Simulation summary

Calculations on wurtzite AlSb with PBE yield a C$_{33}$ of 104.4 GPa and a C$_{44}$ of 22.99 GPa.
With vdW-DF, we obtain for Ge3Sn [P-4m2] a C$_{33}$ of 73.59 GPa, a C$_{44}$ of 36.27 GPa, a Poisson's ratio (Voigt–Reuss–Hill average) of 0.217, an empirically predicted hardness H$_V$ of 4.443 GPa, a longitudinal sound velocity v$_l$ (polycrystalline) of 4.124 km s⁻¹ and a transverse wave speed c$_T$ in a polycrystalline solid of 2.478 km s⁻¹.
With PBE, we obtain for TiWN [P31m] a C$_{33}$ of 448.6 GPa and a C$_{44}$ of 152.3 GPa.
With PBEsol, we obtain for NaAsSeTe [R3m] a C$_{33}$ of 55.29 GPa, a C$_{44}$ of 19.63 GPa, a Poisson's ratio (Voigt–Reuss–Hill average) of 0.260, a longitudinal sound velocity v$_l$ (polycrystalline) of 3.712 km s⁻¹, a transverse wave speed c$_T$ in a polycrystalline solid of 2.115 km s⁻¹ and a Debye temperature Θ$_D$ from the average sound velocity of 238.6 K.
Calculations on AuGa$_2$ [P$\bar{3}$m1] with PBEsol yield a C$_{33}$ of 181.9 GPa, a C$_{44}$ of 45.26 GPa, a Poisson's ratio (Voigt–Reuss–Hill average) of 0.353, a longitudinal sound velocity v$_l$ (polycrystalline) of 3.293 km s⁻¹, a transverse wave speed c$_T$ in a polycrystalline solid of 1.569 km s⁻¹ and a Debye temperature Θ$_D$ from the average sound velocity of 203.2 K. Experimentally, AuGa2 (fluorite, Fm-3m) has a Debye temperature of 196 K.
With PBE, we obtain for Cd$_2$ZnS$_2$Se [P3m1] a C$_{33}$ of 98.56 GPa, a C$_{44}$ of 16.95 GPa, a Poisson's ratio (Voigt–Reuss–Hill average) of 0.339, a longitudinal sound velocity v$_l$ (polycrystalline) of 4.072 km s⁻¹, a transverse wave speed c$_T$ in a polycrystalline solid of 2.010 km s⁻¹ and a Debye temperature Θ$_D$ from the average sound velocity of 229.0 K.
Calculations on wurtzite CdTe with optB88-vdW yield a C$_{33}$ of 63.87 GPa, a C$_{44}$ of 10.17 GPa, a Poisson's ratio (Voigt–Reuss–Hill average) of 0.353, a longitudinal sound velocity v$_l$ (polycrystalline) of 3.129 km s⁻¹, a transverse wave speed c$_T$ in a polycrystalline solid of 1.492 km s⁻¹ and a Debye temperature Θ$_D$ from the average sound velocity of 150.5 K. When CdTe (F-43m) is measured, the Poisson's ratio is 0.4. When CdTe (zincblende, F-43m) is measured, the longitudinal speed of sound is 3.4 km/s (300 K), the transverse speed of sound is 1.7 km/s (300 K) and the Debye temperature is 160 K (calorimetric, low-temperature limit).
With PBE+D3(BJ), we obtain for ReSSe [P$\bar{3}$m1] a C$_{33}$ of 74.01 GPa, a C$_{44}$ of 18.36 GPa and a Poisson's ratio (Voigt–Reuss–Hill average) of 0.266.
Calculations on rutile HfO2 [P42/mnm] with LDA yield a C$_{33}$ of 503.4 GPa and a C$_{44}$ of 106.3 GPa.
With PBEsol, we obtain for ordered AlP$_{0.5}$Sb$_{0.5}$ [R3m] a C$_{33}$ of 131.9 GPa and a C$_{44}$ of 30.68 GPa.
Calculations on ordered MgSe$_{0.5}$Te$_{0.5}$ [R3m] with WC yield a C$_{33}$ of 65.53 GPa, a C$_{44}$ of 10.52 GPa, a Poisson's ratio (Voigt–Reuss–Hill average) of 0.359, a longitudinal sound velocity v$_l$ (polycrystalline) of 4.087 km s⁻¹, a transverse wave speed c$_T$ in a polycrystalline solid of 1.915 km s⁻¹ and a Debye temperature Θ$_D$ from the average sound velocity of 205.9 K.
With LDA, we obtain for 2H-WSe$_2$ a C$_{33}$ of 77.83 GPa, a C$_{44}$ of 26.97 GPa and a Poisson's ratio (Voigt–Reuss–Hill average) of 0.196. When WSe2 (2H, P63/mmc) is measured, the C33 is 52.1 GPa (few layers, 300 K, Raman spectroscopy with linear chain analysis) and the C44 is 18.6 GPa (few layers, 300 K, Raman spectroscopy with linear chain analysis).
Calculations on ordered In$_{0.5}$Ga$_{0.5}$S [P4/mmm] with PBE yield a C$_{33}$ of 114.3 GPa, a C$_{44}$ of 22.32 GPa, a Poisson's ratio (Voigt–Reuss–Hill average) of 0.328, a longitudinal sound velocity v$_l$ (polycrystalline) of 4.325 km s⁻¹, a transverse wave speed c$_T$ in a polycrystalline solid of 2.189 km s⁻¹ and a Debye temperature Θ$_D$ from the average sound velocity of 265.3 K.
Calculations on BaCd$_2$Sb$_2$ [P$\bar{3}$m1] with PBEsol yield a C$_{33}$ of 64.00 GPa, a C$_{44}$ of 9.08 GPa, a Poisson's ratio (Voigt–Reuss–Hill average) of 0.328, a longitudinal sound velocity v$_l$ (polycrystalline) of 3.141 km s⁻¹, a transverse wave speed c$_T$ in a polycrystalline solid of 1.589 km s⁻¹ and a Debye temperature Θ$_D$ from the average sound velocity of 168.2 K.
Calculations on Li2InPTe [P4/mmm] with PBEsol yield a C$_{33}$ of 60.31 GPa, a C$_{44}$ of 13.97 GPa, a Poisson's ratio (Voigt–Reuss–Hill average) of 0.292, a longitudinal sound velocity v$_l$ (polycrystalline) of 3.898 km s⁻¹, a transverse wave speed c$_T$ in a polycrystalline solid of 2.113 km s⁻¹ and a Debye temperature Θ$_D$ from the average sound velocity of 253.6 K.
Calculations on ordered Ge$_{0.25}$Si$_{0.75}$C [P3m1] with PBE yield a C$_{33}$ of 503.5 GPa and a C$_{44}$ of 149.1 GPa.
Calculations on KYS$_2$ [R$\bar{3}$m] with LDA yield a C$_{33}$ of 88.90 GPa, a C$_{44}$ of 35.07 GPa, a Poisson's ratio (Voigt–Reuss–Hill average) of 0.242, a longitudinal sound velocity v$_l$ (polycrystalline) of 5.476 km s⁻¹, a transverse wave speed c$_T$ in a polycrystalline solid of 3.196 km s⁻¹ and a Debye temperature Θ$_D$ from the average sound velocity of 365.6 K.
With LDA, we obtain for NaCuF$_2$ [P4/mmm] a C$_{33}$ of 153.0 GPa and a C$_{44}$ of 22.39 GPa.
With PBE, we obtain for S [P3$_1$21] a C$_{33}$ of 92.66 GPa, a C$_{44}$ of 0.80 GPa and a Poisson's ratio (Voigt–Reuss–Hill average) of 0.251. When S (amorphous, glassy) is measured, the Poisson's ratio is 0.379 (273 K).
Calculations on Bi2S3 [R-3m] with PBE+D3(BJ) yield a C$_{33}$ of 41.15 GPa, a C$_{44}$ of 23.83 GPa and a Poisson's ratio (Voigt–Reuss–Hill average) of 0.238.
With PBEsol, we obtain for Ta$_2$NbC$_3$ [I4/mmm] a C$_{33}$ of 745.7 GPa, a C$_{44}$ of 174.2 GPa, an intraband plasma frequency ω$_p$ (isotropic average) of 6.974 eV, a bare in-plane plasma frequency ω$_p$,ab of 7.952 eV, an intraband plasma energy for polarisation parallel to the c axis of 4.410 eV and an orientationally averaged ρλ figure of merit of 8.896 10⁻¹⁶ Ω m².
Calculations on ordered W$_{0.75}$Mo$_{0.25}$Se$_2$ [P$\bar{6}$m2] with rVV10 yield a C$_{33}$ of 55.71 GPa and a C$_{44}$ of 14.29 GPa.
Calculations on MgZnAsI [P3m1] with LDA yield a C$_{33}$ of 34.77 GPa, a C$_{44}$ of 3.96 GPa, a Poisson's ratio (Voigt–Reuss–Hill average) of 0.417, a longitudinal sound velocity v$_l$ (polycrystalline) of 2.999 km s⁻¹, a transverse wave speed c$_T$ in a polycrystalline solid of 1.133 km s⁻¹ and a Debye temperature Θ$_D$ from the average sound velocity of 126.2 K.
With PBEsol, we obtain for In3AlP4 [P3m1] a C$_{33}$ of 142.0 GPa and a C$_{44}$ of 28.10 GPa.
With LDA, we obtain for SrCa$_2$F$_6$ [I4/mmm] a C$_{33}$ of 178.0 GPa, a C$_{44}$ of 39.43 GPa, a Poisson's ratio (Voigt–Reuss–Hill average) of 0.305, a longitudinal sound velocity v$_l$ (polycrystalline) of 6.445 km s⁻¹, a transverse wave speed c$_T$ in a polycrystalline solid of 3.411 km s⁻¹ and a Debye temperature Θ$_D$ from the average sound velocity of 478.1 K.
With LDA, we obtain for ordered Cd$_{0.5}$Zn$_{0.5}$Se [I$\bar{4}$2d] a C$_{33}$ of 77.30 GPa, a C$_{44}$ of 29.16 GPa, a Poisson's ratio (Voigt–Reuss–Hill average) of 0.348, a longitudinal sound velocity v$_l$ (polycrystalline) of 4.026 km s⁻¹, a transverse wave speed c$_T$ in a polycrystalline solid of 1.945 km s⁻¹ and a Debye temperature Θ$_D$ from the average sound velocity of 222.9 K.
Calculations on YSc$_2$GaN$_4$ [I4/mmm] (on the lattice of YSc2InN4) with r2SCAN+D3(BJ) yield a C$_{33}$ of 218.7 GPa, a C$_{44}$ of 131.4 GPa, a Poisson's ratio (Voigt–Reuss–Hill average) of 0.219, a longitudinal sound velocity v$_l$ (polycrystalline) of 7.634 km s⁻¹, a transverse wave speed c$_T$ in a polycrystalline solid of 4.577 km s⁻¹ and a Debye temperature Θ$_D$ from the average sound velocity of 650.3 K.
Calculations on Sr2InSbO6 [P4/mmm] (on the lattice of Ba2InSbO6) with r2SCAN yield a C$_{33}$ of 199.0 GPa, a C$_{44}$ of 35.90 GPa and a Poisson's ratio (Voigt–Reuss–Hill average) of 0.278.
Calculations on Mg$_2$SnSiO$_6$ [R3] with PBE yield a C$_{33}$ of 252.6 GPa, a C$_{44}$ of 73.04 GPa, a Poisson's ratio (Voigt–Reuss–Hill average) of 0.259, a longitudinal sound velocity v$_l$ (polycrystalline) of 7.680 km s⁻¹, a transverse wave speed c$_T$ in a polycrystalline solid of 4.383 km s⁻¹ and a Debye temperature Θ$_D$ from the average sound velocity of 666.7 K.
Calculations on YIn2AlO6 [R3] with PBEsol yield a C$_{33}$ of 195.8 GPa, a C$_{44}$ of 70.33 GPa, a Poisson's ratio (Voigt–Reuss–Hill average) of 0.306, a longitudinal sound velocity v$_l$ (polycrystalline) of 6.452 km s⁻¹, a transverse wave speed c$_T$ in a polycrystalline solid of 3.413 km s⁻¹ and a Debye temperature Θ$_D$ from the average sound velocity of 499.4 K.
With PBE, we obtain for ordered Sc$_{0.5}$Ga$_{0.5}$N [P3m1] (on the lattice of InGaN2) a C$_{33}$ of 198.9 GPa, a C$_{44}$ of 45.91 GPa, a Poisson's ratio (Voigt–Reuss–Hill average) of 0.287, a longitudinal sound velocity v$_l$ (polycrystalline) of 6.807 km s⁻¹, a transverse wave speed c$_T$ in a polycrystalline solid of 3.722 km s⁻¹ and a Debye temperature Θ$_D$ from the average sound velocity of 513.9 K.
With PBEsol, we obtain for ScAlN2 [R-3m] a C$_{33}$ of 525.9 GPa and a C$_{44}$ of 156.9 GPa.